Simulation summary

compound & space group & system & theory & remark & result & measured \\
\hline
monoclinic GeSi$_2$O$_6$ & C2 & +0.5% biaxial strain in the (010) plane & PBE & - & energy relative to the unstrained cell 0.127 meV/atom; mean in-plane stress, positive in tension 0.531 GPa & - \\
orthorhombic TiSiO$_4$ & Cmmm & -0.8% biaxial strain in the (010) plane & PET-OMat-S (machine-learned potential) & - & energy relative to the unstrained cell 2.815 meV/atom; mean in-plane stress, positive in tension -6.126 GPa & - \\
hexagonal Nb$_2$MoN$_3$ & P$\bar{6}$m2 & -3% uniaxial strain along [1-100] & PBEsol & - & volume 10.1 Å³ per atom & - \\
fcc Pd & - & - & optB88-vdW & - & volume 15.4 Å³ per atom & volume 14.71 Å³/atom (diffraction) \\
trigonal V$_3$MnFeGe$_3$ & P$\bar{3}$1m & - & PBE & - & net magnetic moment 0.00 μB per atom & - \\
orthorhombic TaTi$_3$Si$_4$ & Pmmm & - & PET-OMAD-S (machine-learned potential) & without LO-TO splitting & highest zone-center phonon frequency 394 cm⁻¹ & - \\
rhombohedral ZrCrCN & R3m & at 5 GPa & PBE & - & volume 10.6 Å³ per atom & - \\
fcc Co & - & +1.2% biaxial strain in the (001) plane & PET-OMat-S (machine-learned potential) & - & energy relative to the unstrained cell 2.219 meV/atom; mean in-plane stress, positive in tension 2.616 GPa & - \\